First-principles data

CdGeSe2 (P-6m2); rVV10; heat of formation: -0.2 eV per atom
NiPdPtFe (Pmmm), +2% uniaxial strain parallel to [001]; GGA-PBE; distance from Pd to its farthest first-shell neighbor: 2.747 Å; average transverse strain: -0.679 %
CdHgSSe (P3m1); PBEsol+D3; stiffness matrix element C33: 89.57 GPa; stiffness matrix element C44: 11.72 GPa; isotropic Poisson ratio (VRH): 0.409; longitudinal acoustic velocity (polycrystalline average): 3.622 km/s; shear sound speed (polycrystalline): 1.423 km/s; elastic-constant Debye temperature TD: 162.9 K
NiCoFe6 (P4/mmm); EAM (force field); bulk modulus B: 169 GPa
LiBSe2 (Cm), under 20 GPa; AM05; average volume per atom: 14 Å^3/atom
TiCuBaO4 (I4mm); GGA-PBEsol; density of states within about 0.2 eV of the Fermi energy: 0.092 states/eV per atom
CdSeO4 (Cmcm); PBE0@PBE; calculated band-gap energy: 4.2 eV
ordered Ga0.5Al0.5N (Pmn21); DFT-LDA; average volume per atom: 11 Å^3/atom
VMg4N4 (P-43m); GGA-PBEsol; density of states within about 0.2 eV of the Fermi energy: 0.333 states/eV per atom; spin polarization around the Fermi energy: 99.15 %; isotropic shear modulus μ (Hill approximation): 78.45 GPa; aggregate Young's modulus Y (VRH): 196.7 GPa; stiffness matrix element C11: 248.2 GPa; stiffness matrix element C12: 75.64 GPa
Cu2SnS3 (Cc), +1.2% biaxial strain in the (001) plane; SevenNet-0 (machine-learned potential); strain energy: 1.685 meV atom⁻¹; average in-plane stress (tensile positive): 1.087 GPa
PbGaTa6 (Pm-3); GGA-PBE; density of states within about 0.2 eV of the Fermi energy: 1.398 states/eV per atom
ordered Cd0.5Zn0.5Se (P63mc), (0001)-plane biaxial strain: +3%; HSE06@PBE; calculated band-gap energy: 1.6 eV; vs measured: unstrained Cd0.5Zn0.5Se (alloy, F-43m): band gap 2.1 eV (experimental value quoted from Adachi's 2009 compilation)
NbYBa2O6 (P4/mmm), P4/mmm configuration, 67% heteroatomic pairs; GGA-PBE; ΔE vs. Fm-3m order: 39.89 meV atom⁻¹
MoSeTe, nanosheet, biaxial strain ε∥ = +1.5%; RPBE (remark: doubtful); density of states within about 0.2 eV of the Fermi energy: 0.196 states/eV per atom
ordered Sc0.8Ga0.2N (Immm); HSE03; calculated band-gap energy: 1.3 eV
Ti3Se4Te2 (P-3m1); PBE+D3(BJ); volumetric mass density: 6.002 g/cm^3; average nearest-neighbor distance ⟨dNN⟩: 2.612 Å; a-axis lattice constant: 3.542 Å; unit cell dimension c: 18.19 Å; average Se-site bond length (3 nearest neighbors): 2.553 Å
Cu19Pd7Fe2 (P4mm); GGA-PBE; heat of formation: -0.1 eV per atom
PbZrPBr, nanosheet; GGA-PBEsol; a-axis lattice constant: 3.562 Å; unit cell dimension b: 6.066 Å; average nearest-neighbor distance ⟨dNN⟩: 2.653 Å; height difference Δz between the highest and lowest atoms: 7.456 Å; minimum first-shell distance around Pb: 2.643 Å; distance from Pb to its farthest first-shell neighbor: 2.643 Å
NiCo3Si4 (R3); GGA-PBE; heat of formation: -0.6 eV per atom
RuCuAl4 (P4/mmm), +2% biaxial strain in the (001) plane, other dimensions held; r²SCAN; average nearest-neighbor distance ⟨dNN⟩: 2.555 Å; minimum first-shell distance around Al: 2.550 Å; distance from Al to its farthest first-shell neighbor: 3.082 Å
InNiAuMn (F-43m); revTPSS; magnetization M: 1.0 Bohr magnetons per atom
SnTaS4 (Cmmm); GGA-PBE; density of states within about 0.2 eV of the Fermi energy: 0.276 states/eV per atom
zincblende AlP, (001) biaxial strain, ε∥ = +2.25%, ε⊥ = 0; GGA-PBE; lowest optical-branch frequency at the BZ center (negative for an imaginary mode): 404.5 cm⁻¹; ⟨ε∞⟩: 8.232; directionally averaged long-wavelength refractive index: 2.869; optical birefringence (extraordinary minus ordinary): -0.021; vs measured: unstrained AlP (F-43m): electronic permittivity 7.54; unstrained AlP (zincblende, F-43m): refractive index 3 (300 K)
MnFeTi2O6 (R3); MACE-MPA-0 (machine-learned potential) (remark: not the ground state; without LO-TO splitting); maximum zone-center phonon frequency (no LO-TO splitting): 730 cm⁻¹
β-Ag2Te (P21/c), (001)-plane biaxial strain: -1.5%; SevenNet-l3i5 (machine-learned potential); strain energy: 2.098 meV atom⁻¹; average in-plane stress (tensile positive): -0.949 GPa
Nb2CaPbO6 (P4/mmm); GGA-PBE (remark: doubtful: it includes the strain energy of another functional's geometry); heat of formation: -2.3 eV per atom
Li2MnCoP2 (P-4m2), -1% biaxial strain in the (001) plane; GGA-PBE (remark: without LO-TO splitting); maximum zone-center phonon frequency (no LO-TO splitting): 418 cm⁻¹
ordered Sn0.2Si0.3Ge0.5 (R3m), +0.75% uniaxial strain parallel to [0001]; HSE (remark: doubtful: the step to a band edge, which was taken from another method's bands, may not hold here); calculated band-gap energy: 0.0 eV
MnHg2Pb2 (Fmmm); GGA-PBEsol; heat of formation: 0.2 eV per atom
Hf2GeSiO8 (I-4); GGA-PBEsol; heat of formation: -3.0 eV per atom
HfSe2 (P63/mmc); PBE+D3(BJ) (remark: doubtful); density of states within about 0.2 eV of the Fermi energy: 0.158 states/eV per atom
CdBaF2Cl2 (R-3m); GGA-PBE; heat of formation: -2.1 eV per atom